## Nb2Ti2CN2 (Imm2), on the lattice of Nb2Mo2CN2
HSE03 results
calculated VBM–CBM gap: 0.0 eV

## Al$_3$Ru$_4$Ge (P4/mmm, #123), at the lattice parameters of Fe$_4$Al$_3$Ge
GGA-PBEsol results
calculated VBM–CBM gap: 0.0 eV

## Zr$_2$Ti$_2$N$_3$ (C2/m, #12)
MACE-MPA-0 (machine-learned potential) results
lowest Γ-point phonon frequency excluding acoustic modes (imaginary reported as negative): 129.0 cm^-1

## BI3 (P63/m)
DD-RSH-CAM results
calculated VBM–CBM gap: 5.2 eV

## Mg5ZnS3Se3 (R3)
DFT-LDA results
remark: doubtful: it includes the strain energy of another functional's geometry
E$_{form}$: -1.3 eV per atom

## VAg$_2$PO$_6$ (C2/m, #12), -2% isotropic strain within the (010) plane
GGA-PBEsol results
remark: without LO-TO splitting
highest phonon wavenumber at q = 0 (without LO–TO splitting): 1048 cm^-1

## Na$_2$GeTeO$_6$ (R-3, #148)
HSE results
average volume per atom: 10 Å3/atom
experimental value: Na2GeTeO6 (P-31c): volume 11.96 Å³/atom (diffraction)

## W3TiCN3 (P4mm)
PET-OMAD-S (machine-learned potential) results
average volume per atom: 10 Å3/atom